C10H8N2O2S (P-1) | PBEsol+D3(BJ) | calculated smallest direct gap: 1.946 eV
Al4ZrTi2O12 (R-3), +3% strain applied along the [11-20] axis | r2SCAN | calculated smallest direct gap: 3.580 eV
Cd4HgSTe4 (Cm) | r²SCANh | calculated smallest direct gap: 1.153 eV
Ag2InBiI6 (R3) | HSE06 | calculated smallest direct gap: 2.416 eV | hole conductivity effective mass (directional harmonic mean): 0.462 m_0
AgAuSrO2 (C2/c) | HSE06 | calculated smallest direct gap: 2.764 eV
CO2 (P42/mnm) | DD-r²SCANH | calculated smallest direct gap: 12.39 eV
antiperovskite Ca3SnO (Pm-3m), +1.5% uniaxial strain along [111], other dimensions held | HSE06 | calculated smallest direct gap: 0.470 eV | strain energy: 1.867 meV atom⁻¹ | uniaxial stress (tension positive): 1.946 GPa
Mg2YAsO6 (R3) | rSCAN | calculated smallest direct gap: 4.757 eV
Li4H16As3PC4O12 (P1) | HSE06+D3 | calculated smallest direct gap: 6.647 eV
2H β-GaSe, -0.5% strain applied along the [0001] axis | HSE06+D3 | calculated smallest direct gap: 1.906 eV | median energy of optical transitions: 5.849 eV | strain energy: 0.098 meV atom⁻¹ | uniaxial stress (tension positive): -0.134 GPa [expt.: unstrained GaSe (P63/mmc): smallest direct gap 1.97 eV (powder, diffuse reflectance)]
Mg2Hg3Te5 (I-4m2), under biaxial strain of +1.6% in the (001) plane, other dimensions fixed | r2SCAN | calculated smallest direct gap: 0.578 eV
Cd2ZnSe2Te (I-4m2) | GW (G₀W₀@r²SCAN) | calculated smallest direct gap: 1.654 eV
NbF5 (P4/n) | HSE06+D3 | calculated smallest direct gap: 7.228 eV
RbLi3S2 (C2/m) | HSE06 | calculated smallest direct gap: 4.208 eV
Cd3HgS4 (R3m) | MN15 | calculated smallest direct gap: 2.754 eV | median energy of optical transitions: 8.012 eV
LuBiO4 (P21/c), -1% strain applied along the [001] axis | r2SCAN | calculated smallest direct gap: 1.197 eV